As measured, Ce3Pd5Si (Imma) has a volume of 20.23 Å³/atom (diffraction). According to r2SCAN, Ce3Pd5Si (space group Imma) has an average volume per atom of 20.3 Å³ per atom.
At the r2SCAN level, Hf2 Pd3 Zn1 (space group P4mm, #99) shows an average volume per atom of 16.7 Å³ per atom.
According to r2SCAN+rVV10, Cd2 Cu1 Ga1 Te4 (space group I-42m, #121) has an average volume per atom of 30.6 Å³ per atom.
At the r2SCAN level, Ge1 Se2 (space group I-42d, #122) shows an average volume per atom of 28.2 Å³ per atom.
According to r2SCAN0, Lu1 Mo1 O4 (space group P-1, #2) has an average volume per atom of 12.4 Å³ per atom.
When Y3Ga5O12 (Ia-3d) is measured, the volume is 11.55 Å³/atom (diffraction). According to HSE06, yttrium gallium garnet (Y3Ga5O12) has an average volume per atom of 11.6 Å³ per atom.
At the r2SCAN+rVV10 level, Ca2Al3O6F (space group P-1) shows an average volume per atom of 12.4 Å³ per atom.
At the r2SCAN level, V7Rh (space group Im-3m) shows an average volume per atom of 13.2 Å³ per atom.
According to HSE06, Ga2 Mg1 N4 Sn1 (space group Pmn21, #31) has an average volume per atom of 12.5 Å³ per atom.
Experiment gives ScP (Fm-3m) a volume of 18.74 Å³/atom (diffraction). According to r2SCAN, rock-salt ScP has an average volume per atom of 18.8 Å³ per atom.
Experimentally, B2 Rb2 Se7 (C2/c) has a volume of 27.76 Å³/atom (diffraction). According to r2SCAN, B2 Rb2 Se7 (space group C2/c, #15) has an average volume per atom of 28.9 Å³ per atom.
At the r2SCAN level, La1 N3 W1 (space group R3c, #161) shows an average volume per atom of 13.0 Å³ per atom.
In the lab, O3 Sm1 V1 (Pm-3m) shows a volume of 11.77 Å³/atom (diffraction). At the r2SCAN+U level, O3 Sm1 V1 (space group Pnma, #62) shows an average volume per atom of 11.6 Å³ per atom.
According to r2SCAN, Pt1 Y2 (space group Pnma, #62) has an average volume per atom of 25.2 Å³ per atom.
Experiment gives RhAs (Pnma) a volume of 15.09 Å³/atom (diffraction). According to PBEsol, RhAs (space group Pnma) has an average volume per atom of 15.3 Å³ per atom.
According to r2SCAN, Co2 Gd1 Ge2 (space group I4/mmm, #139) has an average volume per atom of 15.7 Å³ per atom.
In experiments on PrAlGe (I41md), the volume is 22.07 Å³/atom (diffraction). At the r2SCAN level, PrAlGe (space group I41md) shows an average volume per atom of 22.7 Å³ per atom.
According to r2SCAN+rVV10, Cu2 Sn2 Sr1 (space group C2/m, #12) has an average volume per atom of 22.0 Å³ per atom.
According to r2SCAN, O13 Se4 Ta2 (space group Pc, #7) has an average volume per atom of 14.3 Å³ per atom.
According to r2SCAN, Hf1 O4 V1 (space group Cmmm, #65) has an average volume per atom of 11.2 Å³ per atom.
At the r2SCAN level, MgV4S8 (space group F-43m) shows an average volume per atom of 18.5 Å³ per atom.
As measured, Ag2O3 (Fdd2) has a volume of 12.36 Å³/atom (diffraction). According to r2SCAN+rVV10, Ag2O3 (space group Fdd2) has an average volume per atom of 12.2 Å³ per atom.
According to r2SCAN, In3 Mg6 Tl1 (space group P21/m, #11) has an average volume per atom of 22.7 Å³ per atom.
At the r2SCAN level, Ga9 Ir3 Tm2 (space group Cmcm, #63) shows an average volume per atom of 16.3 Å³ per atom.